PBEsol run on In2Al5As4Sb3 in R3m finished: elastic constant C44 = 25.41 GPa, Poisson's ratio (Hill average) = 0.285, Vickers hardness (empirical estimate) = 4.351 GPa, longitudinal speed of sound in a polycrystal = 4.596 km/s, transverse speed of sound in a polycrystal = 2.521 km/s, elastic Debye temperature = 279.1 K
PET-OMat-S (machine-learned potential) run on Pb7S2Se2Te3 in R-3m finished: elastic constant C44 = 34.36 GPa, Poisson's ratio (Hill average) = 0.291, longitudinal speed of sound in a polycrystal = 3.039 km/s, transverse speed of sound in a polycrystal = 1.649 km/s, elastic Debye temperature = 173.8 K
PET-OMat-S (machine-learned potential) run on NbPt2 in I4/mmm finished: elastic constant C44 = 89.22 GPa, Poisson's ratio (Hill average) = 0.365
PET-OMat-S (machine-learned potential) run on tetragonal MnInAl2 in I4/mmm, tetragonal finished: elastic constant C44 = 22.13 GPa, Poisson's ratio (Hill average) = 0.348, longitudinal speed of sound in a polycrystal = 4.953 km/s, transverse speed of sound in a polycrystal = 2.390 km/s, elastic Debye temperature = 316.3 K
PET-OMAD-S (machine-learned potential) run on ScAlN2 in P4/nmm finished: elastic constant C44 = 196.7 GPa, Poisson's ratio (Hill average) = 0.182, longitudinal speed of sound in a polycrystal = 10.29 km/s, transverse speed of sound in a polycrystal = 6.413 km/s, elastic Debye temperature = 981.2 K
SevenNet-l3i5 (machine-learned potential) run on chalcopyrite zinc silicon nitride finished: elastic constant C44 = 159.8 GPa, Poisson's ratio (Hill average) = 0.281, longitudinal speed of sound in a polycrystal = 8.591 km/s, transverse speed of sound in a polycrystal = 4.742 km/s, elastic Debye temperature = 718.2 K
PET-MAD-S 1.6 (machine-learned potential) run on hexagonal Hf2InN in P6_3/mmc, hexagonal finished: elastic constant C44 = 83.97 GPa, Poisson's ratio (Hill average) = 0.219, longitudinal speed of sound in a polycrystal = 4.505 km/s, transverse speed of sound in a polycrystal = 2.703 km/s, elastic Debye temperature = 347.1 K
MACE-MPA-0 (machine-learned potential) run on rhombohedral Ca2BiSbO6 in R-3, rhombohedral finished: elastic constant C44 = 55.50 GPa, Poisson's ratio (Hill average) = 0.294, longitudinal speed of sound in a polycrystal = 5.812 km/s, transverse speed of sound in a polycrystal = 3.139 km/s, elastic Debye temperature = 427.7 K
PET-OMAD-S (machine-learned potential) run on WC-type vanadium(III) nitride finished: elastic constant C44 = 247.0 GPa, highest zone-centre vibration of the computed cell = 673.4 cm⁻¹, Poisson's ratio (Hill average) = 0.173, longitudinal speed of sound in a polycrystal = 10.04 km/s, transverse speed of sound in a polycrystal = 6.312 km/s, elastic Debye temperature = 1021 K; vs observed: VN (Fm-3m): Poisson's ratio = 0.256 (film, VRH average of measured elastic constants); VN (NaCl type, Fm-3m): Debye temperature = 527 K (298 K, diffraction, X-ray Debye-Waller factors)
PET-MAD-S 1.6 (machine-learned potential) run on Ca2BiCl in R-3m finished: elastic constant C44 = 17.80 GPa, Poisson's ratio (Hill average) = 0.281, longitudinal speed of sound in a polycrystal = 3.316 km/s, transverse speed of sound in a polycrystal = 1.829 km/s, elastic Debye temperature = 193.3 K
PET-OMat-S (machine-learned potential) run on rhombohedral NaAsS2 in R-3m, rhombohedral finished: elastic constant C44 = 25.92 GPa, Poisson's ratio (Hill average) = 0.247, longitudinal speed of sound in a polycrystal = 5.249 km/s, transverse speed of sound in a polycrystal = 3.043 km/s, elastic Debye temperature = 366.9 K
SevenNet-0 (machine-learned potential) run on CuGeBiTe in R3m finished: elastic constant C44 = 5.44 GPa, Poisson's ratio (Hill average) = 0.416, longitudinal speed of sound in a polycrystal = 2.942 km/s, transverse speed of sound in a polycrystal = 1.113 km/s, elastic Debye temperature = 121.2 K
HSE06 run on cubic LaYGaIn in F-43m, cubic finished: elastic constant C44 = 49.30 GPa, Poisson's ratio (Hill average) = 0.280, longitudinal speed of sound in a polycrystal = 3.892 km/s, transverse speed of sound in a polycrystal = 2.153 km/s, elastic Debye temperature = 238.3 K
PET-MAD-S 1.6+D3(BJ) (machine-learned potential) run on TePI in P3m1 finished: elastic constant C44 = 11.46 GPa, Poisson's ratio (Hill average) = 0.249
MACE-MPA-0 (machine-learned potential) run on trigonal MgHg5S2Te4 in P3m1, trigonal finished: elastic constant C44 = 11.35 GPa, Poisson's ratio (Hill average) = 0.331, longitudinal speed of sound in a polycrystal = 2.885 km/s, transverse speed of sound in a polycrystal = 1.449 km/s, elastic Debye temperature = 150.3 K
Stillinger-Weber (force field) run on trigonal HgCd3S2Te2 in P3m1, trigonal finished: elastic constant C44 = 23.14 GPa, Poisson's ratio (Hill average) = 0.290, longitudinal speed of sound in a polycrystal = 3.612 km/s, transverse speed of sound in a polycrystal = 1.963 km/s, elastic Debye temperature = 212.1 K
MACE-MPA-0 (machine-learned potential) run on Pd2Sn3 in P-3m1 finished: elastic constant C44 = 18.64 GPa, Poisson's ratio (Hill average) = 0.414, longitudinal speed of sound in a polycrystal = 3.257 km/s, transverse speed of sound in a polycrystal = 1.246 km/s, elastic Debye temperature = 150.2 K
MACE-MPA-0 (machine-learned potential) run on ZrPtAg in I4mm finished: elastic constant C44 = 65.35 GPa, Poisson's ratio (Hill average) = 0.320
MACE-MPA-0 (machine-learned potential) run on trigonal Ru3Sb2 in P-3m1, trigonal finished: elastic constant C44 = 64.87 GPa, Poisson's ratio (Hill average) = 0.313, longitudinal speed of sound in a polycrystal = 5.099 km/s, transverse speed of sound in a polycrystal = 2.660 km/s, elastic Debye temperature = 338.8 K
SevenNet-l3i5 (machine-learned potential) run on trigonal KIrSe2 in P-3m1, trigonal finished: elastic constant C44 = 18.12 GPa, Poisson's ratio (Hill average) = 0.317, longitudinal speed of sound in a polycrystal = 3.667 km/s, transverse speed of sound in a polycrystal = 1.899 km/s, elastic Debye temperature = 218.6 K
PET-OMAD-S (machine-learned potential) run on NbCu3 in P4/mmm finished: elastic constant C44 = 99.58 GPa, Poisson's ratio (Hill average) = 0.342, longitudinal speed of sound in a polycrystal = 4.938 km/s, transverse speed of sound in a polycrystal = 2.421 km/s, elastic Debye temperature = 344.5 K
MACE-MPA-0 (machine-learned potential) run on tetragonal CaNiAlSi2 in I-4m2, tetragonal finished: elastic constant C44 = 65.40 GPa, Poisson's ratio (Hill average) = 0.257, longitudinal speed of sound in a polycrystal = 7.178 km/s, transverse speed of sound in a polycrystal = 4.105 km/s, elastic Debye temperature = 532.7 K
PET-OMat-S (machine-learned potential) run on trigonal LiRhSe2 in P-3m1, trigonal finished: elastic constant C44 = 25.70 GPa, Poisson's ratio (Hill average) = 0.274, longitudinal speed of sound in a polycrystal = 3.922 km/s, transverse speed of sound in a polycrystal = 2.189 km/s, elastic Debye temperature = 275.4 K
PET-OMat-S (machine-learned potential) run on Ca2Rh3Ni in R-3m finished: elastic constant C44 = 49.51 GPa, Poisson's ratio (Hill average) = 0.294, longitudinal speed of sound in a polycrystal = 5.108 km/s, transverse speed of sound in a polycrystal = 2.757 km/s, elastic Debye temperature = 354.1 K